compound, space group, case, experiment, method, calculated E_gap [eV]
Ba3Pb2O7, I4/mmm, -, -, PBE, 0.41
rhombohedral ordered Ge2.5Si0.5N4, R-3m, (0001)-plane biaxial strain: +2%, -, HSE06@PBE, 3.15
Cl2 Fe1, -, "freestanding sheet, constrained to the MgCl2 lattice", -, AM05, 0.00
trigonal Cr1 N3 Nb1 Ti1, P3m1, -, -, HSE06, 0.00
trigonal Mg1 O3 Zn2, P3m1, -, "Mg1 O3 Zn2 (alloy, P63mc): band gap = 3.99 eV (film, optical transmission)", LDA, 1.19
tetragonal Co1 Pt1 Si2, P4mm, -, -, PBE, 0.00
rhombohedral B1 N2 Sb1, R3m, -, -, HSE06, 0.00
wurtzite MgO, -, -0.8% uniaxial strain parallel to [11-20], "unstrained MgO (rock salt, Fm-3m): band gap = 7.83 eV", GW (G0W0 from PBE), 5.68
4H-SiC, P6_3mc, -3% uniaxial strain parallel to [0001], "unstrained SiC (4H, P63mc): band gap = 3.26 eV (below 5 K)", PBEsol, 1.89
RuNiSi2, P4/mmm, -, -, AM05, 0.00
InAlPAs, R3m, +6.75% shear strain between [1-100] and [0001], -, GW (G0W0 from PBE), 1.23
tetragonal Ca1 S4 Sn2 Zn1, P4mm, -, -, optB88-vdW, 0.00